Simulation summary

According to r2SCAN+rVV10//rev-vdW-DF2, WCl3 (space group R-3, No. 148) (remark: has imaginary modes; open d shells are described poorly without a U; on a k-mesh that can miss the band edges) has a computed band gap of 0.25 eV.

According to HSE06 on r2SCAN+rVV10 geometries, monoclinic ZrO2, space group P21/c, with Te substituted on 6.25% of the cation sublattice (no applied stress, one SQS realization with cell contents Zr30Te2O64) (remark: not checked against measurements) has a computed band gap (counting any defect levels) of 4.29 eV.

According to HSE06 on r2SCAN+rVV10 geometries, an anatase cell of 8 TiO2 units with 1 of its titanium atoms replaced by tin ((101) film, 0% epitaxial strain, P-42m structure) (remark: not checked against measurements) has a computed band gap of 3.74 eV.

According to HSE06 on r2SCAN+rVV10 geometries, a 5-layer stack of BN in Ab Bc Ca Bc Ca stacking (sites labeled bottom to top, uppercase for anions and lowercase for cations) (remark: not checked against measurements) has a computed band gap of 5.51 eV.

At the r2SCAN meta-GGA level, polar o-HfO2 with 6.25% of the cations replaced by Gd and 1.56% of the O sites left vacant as compensation ((001)-oriented film at +2% biaxial strain, single Hf30Gd2O63 special quasirandom structure) (remark: not checked against measurements; 4f levels left out) shows a computed band gap (counting any defect levels) of 3.91 eV.

At the DFT (PBEsol) level, antipolar Pbca-HfO2 with 1.56% O-site vacancies that are not charge-compensated (no external stress, supercell composition Hf32O63) (remark: not checked against measurements) shows a computed band gap (counting any defect levels) of 1.68 eV.

At the r2SCAN+rVV10 level, zb-AlN:B,Y with B on 16.7% and Y on 16.7% of cation sites (no applied stress, one SQS realization with cell contents Al32B8Y8N48) (remark: the same calculation in HSE06 missed its lab check) shows a computed band gap (counting any defect levels) of 2.27 eV.

At the r2SCAN+rVV10 level, wurtzite Al0.67Sc0.33N with Y on 16.7% of the cation sites ((0001) film at 0% biaxial strain, one quasi-random Al24Sc16Y8N48 cell) (remark: the same calculation in HSE06 missed its lab check) shows a computed band gap (counting any defect levels) of 3.12 eV.

At the RPBE//rev-vdW-DF2 level, NbO2 (space group I41/a, No. 88) (remark: on a k-mesh that can miss the band edges) shows a computed band gap of 0.29 eV. Experimentally, NbO2 (distorted rutile, body-centred tetragonal, I41/a) has a band gap of 0.88 eV (film, resistance versus temperature).

According to r2SCAN meta-GGA, HfO2 (Pca2₁) doped with Ce at 6.25% of the cation sublattice ((001)-oriented film at +3% biaxial strain, single Hf30Ce2O64 special quasirandom structure) (remark: not checked against measurements) has a computed band gap (counting any defect levels) of 2.21 eV.

At the DFT-LDA level, monoclinic (P21/c) ZrO2 with La on 12.5% of the cation sites and compensating vacancies on 3.12% of the O sites (stress-free, one quasi-random Zr28La4O62 cell) (remark: not checked against measurements) shows a computed band gap (counting any defect levels) of 3.53 eV.

According to r2SCAN meta-GGA, monoclinic (P21/c) Hf0.5Zr0.5O2 with Ca on 3.12% of the cation sites and compensating vacancies on 1.56% of the O sites (stress-free, one quasi-random Zr16Hf15CaO63 cell) (remark: not checked against measurements) has a computed band gap (counting any defect levels) of 4.26 eV.